Calculated properties

LaAl₂SbO₆ in P4/mmm, tetragonal, 1:1 superlattice | PBEsol+D3(BJ) | K_0 216 GPa
WSSe, nanosheet, bilayer, 180° twist, S on top of W | LDA (remark: doubtful) | valence band maximum below the vacuum level 4.63 eV
zinc blende aluminum nitride | PBE | atomic volume 10.7 Å^3/atom [observed: AlN (P63mc): volume 10.43 Å³/atom (diffraction)]
gold tin antimonide AuSn₂Sb₂ in Aea2, orthorhombic, 1:1 superlattice | PET-OMAD-S (machine-learned potential) | atomic volume 25.4 Å^3/atom
intermetallic CoIr in P6̄m2, hexagonal, 1:1 superlattice | PBE (remark: not the ground state) | net magnetic moment μ 0.88 μB per atom
intermetallic NiPd in P4/nmm, tetragonal, 4:4 superlattice | MEAM (force field) | atomic volume 12.9 Å^3/atom
indium gallium sulfide InGaS₂, nanosheet | PBE+D3(BJ) | unit-cell edge length a 3.725 Å | mean nearest-neighbour (NN) spacing 2.448 Å | vertical distance between the top and bottom atoms 4.951 Å
tungsten molybdenum sulfide WMoS₄ in P6̄m2, hexagonal | GFN1-xTB (tight binding) (remark: doubtful: it relaxed to a cell whose proportions differ from the given one's by over 8%) | atomic volume 17.3 Å^3/atom